DFT results

Calculations on NiAgCu2 (P2/m) (+2% biaxial strain in the (100) plane) with SevenNet-0 (machine-learned potential) yield an energy difference ΔE with respect to the unstrained lattice of 6.236 meV atom⁻¹ and an average in-plane stress (σxx + σyy)/2 (tensile > 0) of 3.580 GPa.

With TPSS, we obtain for BCCr₄ (I422) (biaxial ε∥ = +1.6%, (001) plane) a calculated band gap Eg of 0.0 eV.

Calculations on TlSe-type In₀.₅Ga₀.₅Te (I4/mcm) with r2SCAN meta-GGA yield a ΔEf of -0.4 eV/atom.

Calculations on Nb₅V₂ (R3̄m) with r2SCAN meta-GGA yield a lattice constant a of 4.568 Å, a unit cell dimension c of 19.41 Å, a crystallographic density Dx of 8.048 g/cm³ and a mean NN distance of 2.700 Å.

With SevenNet-l3i5 (machine-learned potential), we obtain for CHfTa₂ (Cmcm) a maximum zone-centre phonon frequency ω_max of the modelled cell of 692.3 cm-1 and a ΔE relative to the Cmmm ordered structure (67% unlike pairs) of 140.4 meV atom⁻¹.

With DFT (PBEsol), we obtain for Bi₅Hf₃In (P6/mmm) a calculated band gap Eg of 0.0 eV.

With TASK, we obtain for wurtzite ZnS (P63mc) a hole conductivity effective mass (directional harmonic mean) of 0.504 m₀. Measurements on ZnS (P63mc) find a hole mass of 1.4 m_e (along c, top).

With LDA+SOC, we obtain for Co₃Ni₂Si₅ (P4/mmm) a DOS within ~0.2 eV of EF of 0.650 states/eV per atom, a max. atomic spin moment ms of 0.381 μB and a largest orbital moment magnitude on any atom of 0.013 μB.

Calculations on VNi2Al (Fm-3m) with PBEsol+SOC yield a DOS within ~0.2 eV of EF of 0.969 states/eV per atom.

Calculations on Hf3TiS2Se6 (P3m1) with MACE-MPA-0+D3(BJ) (machine-learned potential) yield a C44 of 10.33 GPa and a Poisson's ratio νH in the Hill approximation of 0.204.

Calculations on BiSbU (P4/nmm) (biaxial ε∥ = +2.4%, (001) plane) with HSE06 hybrid DFT yield a calculated band gap Eg of 0.0 eV.

Calculations on FeNa₂O₄Tl (P2/m) with r2SCAN meta-GGA yield an atomic volume of 12 Å^3/atom.

Calculations on C₂₂F₁₄ (P2₁/c) (-3% biaxial strain parallel to (010), zero out-of-plane strain) with HSE06+D3 yield a calculated band gap Eg of 1.1 eV. Experimentally, C22F14 (P21/c) has an optical gap of 1.78 eV (film, spectroscopic ellipsometry).

Calculations on S₂Ti (P6₃/mmc) with MS-PBEl yield a reflectivity at 589 nm of 27.82 %, a refractive index n (λ = 589 nm) of 2.858, an extinction coefficient κ (λ = 589 nm) of 0.977, a refractive index n (λ = 193 nm) of 1.257 and an extinction coefficient κ (λ = 193 nm) of 1.859. When S2Ti (P-3m1) is measured, the refractive index is 3.7.

Calculations on Na₂PtS₂ (Immm) (+0.8% uniaxial deformation along [010]) with HSE06 hybrid DFT yield a calculated minimum direct band gap of 2.685 eV, a hole conductivity effective mass (directional harmonic mean) of 1.048 m₀, an energy difference ΔE with respect to the unstrained lattice of 0.226 meV atom⁻¹ and a stress along the uniaxial loading direction (positive for tension) of 0.610 GPa.

Calculations on CsRbMnF5 (Pmmm) with r2SCAN meta-GGA yield a magnetization M of 0.5 μB per atom.

Calculations on Ag₃Ga₂InS₅Se (P1) with PET-OMat-S (machine-learned potential) yield a ΔEf of -0.5 eV/atom.

With DFT-LDA, we obtain for InSiTe₃ (P3̄1m) a lowest photon energy hν with α ≥ 10 μm⁻¹ of 1.222 eV, a reflectivity at 589 nm of 42.04 %, a refractive index n (λ = 589 nm) of 4.003, an extinction coefficient κ (λ = 589 nm) of 1.611, a refractive index n (λ = 193 nm) of 0.992 and an extinction coefficient κ (λ = 193 nm) of 2.327.

Calculations on Cd₆O₈Ti (Fm3̄m) with DFT (PBEsol) yield an atomic volume of 13 Å^3/atom.

With SevenNet-l3i5 (machine-learned potential), we obtain for Cr₂Ta₃ (I4/mmm) a C44 of 8.25 GPa, a Poisson's ratio νH in the Hill approximation of 0.458, a longitudinal sound speed in the polycrystalline material of 4.031 km s⁻¹, a transverse sound velocity vt of the polycrystalline aggregate of 1.123 km s⁻¹ and a Debye temperature derived from elastic moduli of 152.6 K.

Calculations on wolframite-type NiMoO4 (P2/c) (at 10 GPa) with mTASK yield a max. atomic spin moment ms of 1.699 μB. Experimentally, NiMoO4 (C2/m) at ambient pressure has an ordered moment of 1.45 μB (for Ni, 1.5 K, neutron powder diffraction).

With HSE06 hybrid DFT, we obtain for Ga₂N₆Na₃Sc₃ (P6̄) (+1.6% biaxial strain parallel to (0001), zero out-of-plane strain) a calculated band gap Eg of 0.8 eV.

Calculations on BrClFH₃Sn (Pnma) with DFT-LDA yield a hole conductivity effective mass (directional harmonic mean) of 3.024 m₀.

Calculations on Fe₃Pd₄Pt (Pmmm) with AM05 yield a magnetization M of 1.3 μB per atom.

Calculations on Nb₂Pd (P4/nmm) with DFT-LDA yield a DOS within ~0.2 eV of EF of 0.855 states/eV per atom.

Calculations on α-oxygen (O) with HSE06+D3 yield an atomic volume of 19 Å^3/atom.

With GAM, we obtain for Hf2CoCu3Al2 (P3m1) (+0.8% uniaxial strain along [11-20]) an atomic volume of 15 Å^3/atom.

With DFT (PBEsol), we obtain for AuCeGe (P6₃mc) (-2.4% biaxial strain parallel to (112̄0), zero out-of-plane strain) a mean NN distance of 2.690 Å, a shortest Au–neighbor distance in the first coordination shell of 2.520 Å and a distance from gold to the furthest atom in its first coordination sphere of 2.540 Å.

Calculations on CuPt₁₂Ti₃ (P4/mmm) with SevenNet-0 (machine-learned potential) yield a ΔEf of -0.7 eV/atom.

With PBEsol+SOC, we obtain for CuGeU (P6̄m2) a calculated band gap Eg of 0.0 eV.

Calculations on Mn₄Nb₅Ru (P4/mmm) (biaxial ε∥ = +2%, (001) plane) with r2SCAN meta-GGA yield an atomic volume of 15 Å^3/atom.

Calculations on LaLuN₂ (P4/mmm) with SCAN yield a calculated band gap Eg of 0.0 eV.